crystal	space group	case	functional	remark	computed band gap [eV]	measured
orthorhombic Rb2AgVS4	Fddd	cell and ions relaxed in r2SCAN+rVV10	DD-RSH-CAM with spin-orbit coupling	-	3.43	-
cubic NdN	Fm-3m	-	HSE06+D3	4f levels left out	0.50	-
cyanospinel K2Zn(CN)4	-	-	HSE06+D3	-	7.83	-
In2BP3O12	P63/m	on the r2SCAN structure	HSE06 with spin-orbit coupling	-	6.05	-
NaCl-type LuN	-	r²SCAN-relaxed geometry	r2SCANh	-	0.82	band gap 1.6 eV (rock-salt)
cubic TlI	-	-	DFT (PBE)	-	1.82	TlI (Cmcm): band gap 2.79 eV
CsCl-type CsAu	Pm-3m	-	vdW-DF3-opt2	-	0.96	optical gap 2.6 eV (optical absorption)
perovskite PrScO3	-	-	rev-vdW-DF2	4f levels left out	4.31	band gap 4.74 eV